Simulation summary

[vdW-DF3-opt2] chromite (Cr2FeO4): cell volume per atom = 10.2 A^3/atom; vs measured: volume 10.50 Å³/atom (diffraction)
[PBE+D3] brucite Mg(OH)2 (P-3m1): static dielectric constant κ = 7.7; vs measured: static permittivity 8.9 (brucite)
[RPBE] γ'-MoC (P63/mmc): isotropic modulus of rigidity = 134 GPa, isotropic modulus of elasticity E = 353 GPa, aggregate Poisson's ratio = 0.317, C11 = 498 GPa, C12 = 149 GPa, C13 = 295 GPa; vs measured: MoC (phase not stated): Poisson's ratio 0.2038 (298 K, sample density 7.60 g/cm3, not fully dense)
[B3LYP] copper metaborate CuB2O4: E_f = -2.13 eV per atom
[r²SCAN+U, with HSE06's ε∞] columbite-(Mn) (Nb2MnO6): static dielectric constant κ = 22.7; vs measured: static permittivity 20.9 (ceramic, at 6.8 GHz)
[DD-r²SCANH with spin-orbit coupling] TlPbI3 (Cmcm), on the r2SCAN+rVV10 structure: theoretical minimum direct band gap = 2.41 eV; vs measured: band gap 2.3 eV
[RPBE] Ag7PbP3S12 (P21/c) (remark: it relaxed far from the starting structure): E_f = -0.20 eV per atom
[HSEsol] hexagonal ZnBa3Sb2O9 (#194): ε_inf = 3.79
[optB88-vdW] orthorhombic CrSmO3: longitudinal velocity of sound = 6.55 km s⁻¹, transverse sound velocity = 3.55 km s⁻¹, characteristic Debye temperature Θ = 522 K
[r²SCANh] spinel Fe2CdO4: theoretical electronic band gap = 2.82 eV; vs measured: band gap 2.3 eV (n-type)
[HSE06] monoclinic Ga2BaSi2O8 (#15): ε_inf = 2.60
[BEEF-vdW] hcp Hf (P63/mmc): C33 = 203 GPa, C44 = 55.5 GPa, C66 = 57.2 GPa; vs measured: C33 197 GPa (experimental value quoted from Landolt-Börnstein), C44 55.7 GPa, C66 52 GPa (hcp, single crystal, 298 K, contains 4.1 mass% Zr)